DFT results

| Compound | Space group | Case | Method | Remark | Result | expt. |
|---|---|---|---|---|---|---|
| AgNb$_{8}$ | #139 | (001) biaxial strain, ε = -1% | DFT (PBEsol) | - | volume 17.3 Å³ per atom | - |
| Mg$_{2}$SeTe | #115 | - | HSE06 hybrid DFT | - | theoretical band gap 2.82 eV | - |
| CdMn$_{4}$Se$_{4}$Te | #8 | - | r2SCAN meta-GGA | not the ground state; doubtful: it includes the strain energy of another functional's geometry | formation energy -0.79 eV per atom | - |
| AgAsMgO$_{4}$ | #63 | - | DFT (PBEsol) | - | formation energy -1.49 eV per atom | - |
| In$_{3}$Sc$_{2}$Sr | #123 | - | HSE06 hybrid DFT | - | density of states within about 0.2 eV of the Fermi level 0.497 states/eV per atom | - |
| wurtzite GaP | #186 | (11$\bar{2}$0) biaxial strain, ε = -1.5% | r2SCAN meta-GGA | without LO-TO splitting | highest zone-center phonon frequency 390 cm⁻¹ | unstrained GaP (F-43m): highest zone-centre phonon 364.2 cm⁻¹ (far-infrared ellipsometry) |
| AgAl$_{3}$CaGe$_{2}$La$_{2}$ | #38 | - | rev-vdW-DF2 | - | volume 23.1 Å³ per atom | - |
| GaIn$_{2}$Se$_{2}$Te | #156 | -0.8% uniaxial deformation along [11$\bar{2}$0] | rVV10 | - | energy relative to the unstrained cell 0.320 meV/atom; uniaxial stress, positive in tension -0.415 GPa | - |